Computed values

Ba4ClF7 (Pm) was studied in DFT-r2SCAN, where its volume per atom equals 20.6 Å³ per atom.
Within PET-OMat-S (machine-learned potential), Nb2GeC MAX phase (P63/mmc) is found to have a volume per atom of 14.6 Å³ per atom.
Within optPBE-vdW, Ag2TlPBr6 (R-3, #148) is found to have an E_f of -0.62 eV per atom.
InGa3As2Sb2 (Amm2, #38) was studied in DFT-PBEsol, where its incompressibility equals 55 GPa.
NaMg2InSe4 (I-42m, #121) was studied in vdW-DF3-opt2, where its E_f equals -1.02 eV per atom.
Li2Ba2BiAs (P-6m2, #187) was studied in SCAN+rVV10, where its E_f equals -1.04 eV per atom.
Sr3MgO (Pm-3m, #221) was studied in PET-OMAD-S (machine-learned potential), where its volume per atom equals 28.6 Å³ per atom.
Within DFT-HSE06, Pb3CdTe3S (Pmmm) is found to have an E_f of -0.45 eV per atom.
In2B2AsSb3 (P-4m2, #115) was studied in PET-OMAD-S (machine-learned potential), where its VRH shear modulus G equals 25.78 GPa, its aggregate Young's modulus Y (VRH) equals 68.62 GPa, its elastic stiffness c11 equals 105.4 GPa, its elastic stiffness c12 equals 36.87 GPa, its elastic stiffness c13 equals 54.52 GPa and its elastic stiffness c33 equals 109.7 GPa.
Zr2S (P6_3/mmc, #194) was studied in DFT-r2SCAN, where its mean density of states in a window of roughly ±0.2 eV centred on EF equals 0.385 states/eV per atom, its VRH shear modulus G equals 67.70 GPa, its aggregate Young's modulus Y (VRH) equals 172.1 GPa, its elastic stiffness c11 equals 189.0 GPa, its elastic stiffness c12 equals 86.00 GPa and its elastic stiffness c13 equals 79.39 GPa.
MgLaPt2Al2 (P-3m1, #164) was studied in SevenNet-l3i5 (machine-learned potential), where its elastic stiffness c44 equals 13.82 GPa, its VRH Poisson's ratio equals 0.399, its vL (polycrystal) equals 3.685 km s⁻¹, its polycrystalline shear wave velocity equals 1.511 km s⁻¹ and its Debye temperature from elastic constants equals 187.9 K.
In experiments on unstrained LaNbO4 (monoclinic fergusonite, C2/c), the highest zone-centre phonon is 803.4 cm⁻¹ (powder, 300 K, Raman spectroscopy). tetragonal LaNbO4 (+1.6% (001) biaxial strain, out-of-plane dimension fixed) was studied in DFT-PBEsol (remark: without LO-TO splitting), where its highest Γ-point phonon frequency equals 781 cm^-1.
Na2CaGeCl6 (R3, #146) (at a pressure of 2 GPa) was studied in DFT-r2SCAN, where its minimum optical phonon frequency ω_min at the Γ point (imaginary modes negative) equals 79.43 cm^-1, its ε∞ (isotropic average) equals 3.203, its static refractive index n(0) averaged over directions equals 1.790 and its optical birefringence (extraordinary minus ordinary) equals 0.003.
Within DFT-r2SCAN, HfSn3O8 (Pmmm, #47) is found to have a calculated E_gap of 2.36 eV.
Y2Ti3MnAl4C2 (Fmmm, #69) was studied in PBEsol+DMFT (remark: not the ground state), where its largest persistent d-electron local moment in the paramagnet equals 2.096 Bohr magnetons and its highest instantaneous on-site magnetic moment of the d electrons equals 2.696 Bohr magnetons.
Within WC, In3AlAsSb3 (P3m1) (on the lattice of Ga3AlAsSb3) is found to have a mean density of states in a window of roughly ±0.2 eV centred on EF of 0.030 states/eV per atom.
Ru3Ni (P-6m2, #187) was studied in DFT-PBEsol, where its calculated E_gap equals 0.00 eV.
Within DFT-PBEsol, Ta4Ti3 (P6/mmm, #191) is found to have a volume per atom of 16.9 Å³ per atom.
Within B1WC, Al3PSb2 (P3m1, #156) is found to have a calculated E_gap of 0.86 eV.
Within DFT-PBEsol, Zn2Sn2As3Sb (C2, #5) (-2.4% (001) biaxial strain, out-of-plane dimension fixed) (remark: without LO-TO splitting) is found to have a highest Γ-point phonon frequency of 255 cm^-1.
Within PET-OMAD-S (machine-learned potential), Sc2B3C (Imm2, #44) (remark: without LO-TO splitting) is found to have a highest Γ-point phonon frequency of 878 cm^-1.
Cu2Al2Te3Se (C2, #5) was studied in DFT-HSE06, where its mean interatomic distance between tellurium and its 4 nearest neighbouring atoms equals 2.613 Å.
Within optB88-vdW, W2Cr3Mo (Amm2) (remark: doubtful: it includes the strain energy of another functional's geometry) is found to have an E_f of 0.08 eV per atom.
Within DFT-HSE06, In3P2Sb (I-4m2, #119) (at a pressure of 1 GPa) is found to have a calculated minimum direct band gap of 0.710 eV.
Within DFT-HSE06, Sc2YN3 (Cmcm) is found to have an E_f of -1.94 eV per atom.
Within DFT-PBEsol, La2NiInC (P4/mmm) is found to have a volume per atom of 21.7 Å³ per atom.
When unstrained Nb4N5 (I4/m) is measured, the volume is 11.28 Å³/atom (diffraction). Nb4N5 (I4/m, #87) (-1.6% equibiaxial strain in (001)) was studied in PET-MAD-S 1.6 (machine-learned potential), where its volume per atom equals 10.9 Å³ per atom.
LaCu2Si3 (P6/mmm, #191) was studied in SG4, where its volume per atom equals 15.7 Å³ per atom.
Within DFT (LDA), MgScSn2 (P4/mmm, #123) is found to have an E_f of -0.47 eV per atom.
Pb3Sn2SeTe4 (R-3m, #166) was studied in DFT-PBEsol, where its elastic stiffness c33 equals 68.74 GPa, its elastic stiffness c44 equals 47.93 GPa, its VRH Poisson's ratio equals 0.243, its vL (polycrystal) equals 3.359 km s⁻¹, its polycrystalline shear wave velocity equals 1.957 km s⁻¹ and its Debye temperature from elastic constants equals 204.7 K.
InAl2GaAs2Sb2 (Pm, #6) (-1.5% equibiaxial strain in (010)) was studied in PET-OMAD-S (machine-learned potential), where its volume per atom equals 26.6 Å³ per atom.
Within DFT-r2SCAN, TiMnCoSn (F-43m) (+3% biaxial strain in the (001) plane) is found to have a mean density of states in a window of roughly ±0.2 eV centred on EF of 0.127 states/eV per atom, a strain energy Es of 27.57 meV atom⁻¹ and a half-trace of the in-plane stress tensor (compression negative) of 10.33 GPa.